Ti4CN [I-4m2], -0.5% biaxial strain in the (001) plane
functional: rSCAN
V/N: 12.9 Å3/atom

diamond-cubic Ge [Fd-3m]
functional: r²SCAN
V/N: 22.9 Å3/atom
lab value: volume = 22.64 Å³/atom (298 K, diffraction)

lead scandium titanium oxide PbSc2TiO6 [R32]
functional: r²SCAN
V/N: 12.8 Å3/atom

CuAl intermetallic [P3m1]
functional: PBEsol
V/N: 13.5 Å3/atom
lab value: CuAl (C2/m): volume = 14.03 Å³/atom (diffraction)

MgGeO3 ilmenite
functional: PBE
V/N: 10.1 Å3/atom
lab value: volume = 9.67 Å³/atom (diffraction)

lanthanum gadolinium copper oxide LaGdCuO4 [I4mm]
functional: PBEsol
V/N: 13.2 Å3/atom

ordered Ba0.5Sr0.5O [P4/mmm], at 12 GPa
functional: PET-OMAD-S (machine-learned potential)
V/N: 16.9 Å3/atom

delafossite CuAlO2 [R-3m]
functional: PBEsol
V/N: 10.0 Å3/atom
lab value: volume = 10.04 Å³/atom (diffraction)

ZrGeSi2O8 [P3], at 8 GPa
functional: PBE
V/N: 16.0 Å3/atom

lead tin cadmium selenide PbSnCdSe3 [I4mm], at 4 GPa
functional: PBEsol
V/N: 24.3 Å3/atom

ceria (CeO2) [Fm-3m], +0.5% biaxial strain in the (111) plane
functional: CHGNet 0.3.0+D3(BJ) (machine-learned potential)
V/N: 13.4 Å3/atom
lab value: unstrained CeO2 (Fm-3m): volume = 13.18 Å³/atom (298 K, diffraction)

La2WO6 [I-42m], -2% biaxial strain in the (001) plane
functional: CHGNet 0.3.0 (machine-learned potential)
V/N: 16.6 Å3/atom
lab value: unstrained La2WO6 (Pmn21): volume = 15.04 Å³/atom (298 K, diffraction)

platinum nickel silicide PtNi3Si4 [Pm], +1.5% biaxial strain in the (001) plane
functional: SevenNet-l3i5 (machine-learned potential)
V/N: 13.1 Å3/atom

lithium molybdenum sulfide LiMoS2 [R-3m]
functional: PET-OMAD-S (machine-learned potential)
V/N: 14.8 Å3/atom
lab value: LiMoS2 (P-1): volume = 15.02 Å³/atom (diffraction)

delta′-NbN [P63/mmc]
functional: MS2
V/N: 10.8 Å3/atom
lab value: volume = 10.55 Å³/atom (diffraction)

scandium indium aluminum nitride Sc4InAlN6 [C2/m], -2% uniaxial strain along [001]
functional: PET-OMat-S (machine-learned potential)
V/N: 11.2 Å3/atom